| formula | space group | case | functional | remark | result | observed |
|---|---|---|---|---|---|---|
| SrHfP2O8 | P-3m1, #164 | - | PET-OMat-S (machine-learned potential) | - | c44 44.82 GPa; Poisson's ratio from the Hill-averaged bulk and shear moduli 0.261; longitudinal acoustic velocity (polycrystalline average) 5.323 km/s; vt (polycrystal) 3.027 km/s; Debye temperature from elastic constants 411.9 K | - |
| Cs2BiOF5 | I4mm | - | PBEsol | - | atomic volume 23 Å3/atom | - |
| ordered YHf0.5Ti0.5NO2 | C2, #5 | - | HSE06 | - | theoretical band gap 3.3 eV | - |
| Mg3RhGa2 | Immm | - | r2SCAN | without LO-TO splitting | highest optical phonon frequency at Γ 296 1/cm | - |
| lanthanum cobaltite (LaCoO3) | R-3c, #167 | - | r2SCAN | - | ΔEf -2.6 eV per atom | formation enthalpy = -1232 kJ/mol, or -2.554 eV/atom (powder, 298.15 K, acid solution calorimetry) |
| LuRu2Ga2B (lutetium ruthenium gallium boride) | P4/mmm, #123 | - | PBEsol | - | c33 293.7 GPa; c44 54.30 GPa; directionally averaged bare plasma frequency 3.456 eV; Drude plasma frequency for light polarized in the basal plane 3.423 eV; bare c-axis plasma frequency ωp,c 3.521 eV; ρ × λ (directional average) 21.74 10⁻¹⁶ Ω m² | - |
| ordered Rb0.25K0.5Na0.25Cl | P2/m, #10 | - | HSE06 | - | ΔEf -2.0 eV per atom | - |
| CdInPS | R3m, #160 | -2.4% axial strain in the [0001] direction | PBEsol | - | elastic strain energy 4.379 meV/atom; stress along the uniaxial loading direction (positive for tension) -2.087 GPa | - |
| ordered In0.25Al0.75P0.25Sb0.75 | R3m, #160 | in the GaAl3PSb3 lattice | HSE06 | - | theoretical direct band gap 1.142 eV | - |
| Cs2AgAuTiS4 | C222, #21 | at 1 GPa | r2SCAN | - | lowest Γ-point phonon frequency excluding acoustic modes (imaginary reported as negative) 28.21 1/cm; ε∞ (isotropic average) 5.088; direction-averaged n(0) 2.256 | - |
| barium platinate (BaPtO3) | Cmcm, #63 | - | PBEsol | without LO-TO splitting | highest optical phonon frequency at Γ 572 1/cm | - |
| gallium vanadate (GaVO4) | F-43m, #216 | - | PBEsol | - | ΔEf -2.2 eV per atom | - |
| BaRh3B2 (barium rhodium boride) | P6/mmm, #191 | +2% (0001) biaxial strain, out-of-plane dimension fixed | PBEsol | - | lowest Γ-point phonon frequency excluding acoustic modes (imaginary reported as negative) 78.40 1/cm | - |
| GaPbIO6 | P312, #149 | biaxially strained by +1% in the (0001) plane | DD-r2SCANH | - | theoretical band gap 3.9 eV | - |
| Ba2LaS3 (barium lanthanum sulfide) | P-3m1, #164 | - | HSE06 | - | density of states N(E) averaged over approximately EF ± 0.2 eV 0.270 states/eV per atom; GH 32.36 GPa; VRH-averaged elastic modulus E 81.44 GPa; c11 95.62 GPa; c12 30.47 GPa; c13 40.58 GPa | - |
| NaCl-type gallium telluride | - | biaxially strained by +0.75% in the (001) plane | PET-MAD-S 1.6 (machine-learned potential) | without LO-TO splitting | highest optical phonon frequency at Γ 84 1/cm | unstrained GaTe (C2/m): highest zone-centre phonon = 284 cm⁻¹ (Raman scattering) |
| Li4BaAs2 (lithium barium arsenide) | R-3m, #166 | - | HSE06 | - | theoretical direct band gap 1.900 eV | - |
| MgCdS2 | P3m1 | - | r2SCAN | - | atomic volume 24 Å3/atom | - |
| Fr2PdH6 (francium palladium hydride) | Fm-3m, #225 | at 3 GPa | PBEsol | - | εs 6 | - |
| ordered Zr0.5Ti0.5S3 | Pm, #6 | under +3.6% shear between [010] and [001] | PET-OMat-S+D3(BJ) (machine-learned potential) | without LO-TO splitting | highest optical phonon frequency at Γ 550 1/cm | - |
| double perovskite strontium aluminum niobate | - | [111] axis strained by +4.5%, remaining dimensions unchanged | M08-HX | - | theoretical band gap 7.4 eV | - |
| Ba4AsP | P4/mmm | - | LDA | - | lowest Γ-point phonon frequency excluding acoustic modes (imaginary reported as negative) -37.61 1/cm | - |
| Rh2AuGe (rhodium gold germanide) | P4/mmm, #123 | - | r2SCAN | - | mass density 13.26 g/cc; nearest-neighbor distance averaged over all atoms 2.685 Å; lattice parameter a 4.447 Å; c-axis lattice parameter 3.010 Å; average of the 8 shortest interatomic distances from the Au site 2.685 Å | - |
| ordered PbSbO2Br0.5Cl0.5 | Amm2, #38 | -0.8% axial strain in the [001] direction | HSE06 | - | theoretical band gap 2.8 eV | - |